| Crystal | Symmetry | System | Method | Remark | Maximum zone-center phonon frequency (no LO-TO splitting) [cm⁻¹] | lab value |
|---|---|---|---|---|---|---|
| AsAuF$_4$ | Cmmm, #65 | - | PET-MAD-S 1.6 (machine-learned potential) | without LO-TO splitting | 438 | - |
| delafossite AgInO$_2$ | R$\bar{3}$m, #166 | -3.6% biaxial strain parallel to (10$\bar{1}$0) | PET-OMAD-S (machine-learned potential) | without LO-TO splitting | 653 | unstrained AgInO2 (3-layer polytype, R-3m): highest zone-centre phonon 614 cm⁻¹ (powder, Raman) |
| GaI$_6$InLi$_2$ | Fm$\bar{3}$m, #225 | - | PET-OMat-S (machine-learned potential) | without LO-TO splitting | 125 | - |
| hcp Al | P6$_3$/mmc, #194 | (0001) biaxial strain, ε$_∥$ = -2.4%, ε$_⊥$ = 0 | SevenNet-l3i5 (machine-learned potential) | without LO-TO splitting | 287 | - |
| IIn$_2$Sb | P6$_3$mc, #186 | -1% biaxial strain parallel to (0001) | PBE+D3(BJ) | without LO-TO splitting | 185 | - |
| Ag$_2$Hg | P6/mmm, #191 | - | PBE | without LO-TO splitting | 136 | - |
| GaSb | I$\bar{4}$m2, #119 | - | RPBE | without LO-TO splitting | 130 | GaSb (F-43m): highest zone-centre phonon 226 cm⁻¹ (by Raman scattering, on a bulk sample) |
| Rh$_2$Th | P6$_3$/mmc, #194 | under 3 GPa | PET-OMat-S (machine-learned potential) | without LO-TO splitting | 154 | - |
| MoW$_2$ | P$\bar{3}$m1, #164 | -1.5% biaxial strain parallel to (0001) | EAM (force field) | without LO-TO splitting | 255 | - |
| CaMg$_4$Sc | P$\bar{6}$m2, #187 | - | MACE-MPA-0 (machine-learned potential) | without LO-TO splitting | 295 | - |
| LuO$_6$Ti$_2$Y | P4/mmm, #123 | - | MACE-MPA-0 (machine-learned potential) | without LO-TO splitting | 701 | - |
| 2H-WSSe | P63mc | +2% biaxial strain in the (0001) plane | r²SCAN+D3(BJ) | without LO-TO splitting | 415 | WSSe (P3m1): highest zone-centre phonon 422 cm⁻¹ (film, 1 layer, 10 K, Raman) |
| C$_5$Ta$_2$W$_2$Zr | Imm2, #44 | - | PET-OMat-S (machine-learned potential) | without LO-TO splitting | 633 | - |
| AlC$_2$Cr$_4$Sn | P$\bar{6}$m2, #187 | - | PET-OMat-S (machine-learned potential) | without LO-TO splitting | 636 | - |
| Co$_3$FeNi$_4$ | P2/m, #10 | - | EAM (force field) | without LO-TO splitting | 318 | - |
| Al$_2$Au$_2$Th | P4/nmm, #129 | -1.5% biaxial strain parallel to (110) | PET-OMat-S (machine-learned potential) | without LO-TO splitting | 347 | - |
| Si$_5$Sn | P3m1, #156 | - | GFN1-xTB (tight binding) | without LO-TO splitting | 467 | - |
| IrSn$_2$ | Fm$\bar{3}$m, #225 | under 2 GPa | SevenNet-l3i5 (machine-learned potential) | without LO-TO splitting | 99 | - |
| In$_2$SSe | P$\bar{6}$m2, #187 | - | PBE+D3(BJ) | without LO-TO splitting | 275 | - |
| rock-salt CTi | Fm$\bar{3}$m, #225 | - | PBE | doubtful; without LO-TO splitting | 510 | - |
| F$_{12}$KLiSb$_2$ | R$\bar{3}$m, #166 | - | PET-MAD-S 1.6+D3(BJ) (machine-learned potential) | without LO-TO splitting | 703 | - |
| gray antimony (Sb) | - | - | PET-MAD-S 1.6 (machine-learned potential) | without LO-TO splitting | 160 | highest zone-centre phonon 150.8 cm⁻¹ (single crystal, 290 K, femtosecond pump-probe reflectivity) |
| Sb$_6$SeTe$_8$ | Cm, #8 | - | PET-OMat-S+D3(BJ) (machine-learned potential) | without LO-TO splitting | 163 | - |
| AlTi | P$\bar{6}$m2, #187 | under 4 GPa | MEAM (force field) | without LO-TO splitting | 456 | - |
| ReTe$_2$ | - | ultrathin sheet | PBE | without LO-TO splitting | 220 | - |
| NbTe$_2$ | - | ultrathin sheet | PBE | without LO-TO splitting | 268 | - |
| Na$_2$Pt | P6$_3$/mmc, #194 | +0.5% biaxial strain parallel to (10$\bar{1}$0) | PBE | without LO-TO splitting | 217 | - |
| matlockite-type SrFCl | P4/nmm | - | vdW-DF2 | without LO-TO splitting | 305 | - |
| B2 MgTl | - | (001) biaxial strain, ε$_∥$ = +1.5%, ε$_⊥$ = 0 | PET-MAD-S 1.6 (machine-learned potential) | without LO-TO splitting | 138 | - |
| δ-NW | P$\bar{6}$m2, #187 | - | LDA | without LO-TO splitting | 506 | - |
| Cd$_5$HgSe$_6$ | P3m1, #156 | - | PET-OMat-S (machine-learned potential) | without LO-TO splitting | 183 | - |
| trigonal Te | P3$_1$21, #152 | +2% biaxial strain parallel to (0001) | PBEsol+D3(BJ) | without LO-TO splitting | 126 | unstrained Te (P3221): highest zone-centre phonon 142 cm⁻¹ (Raman) |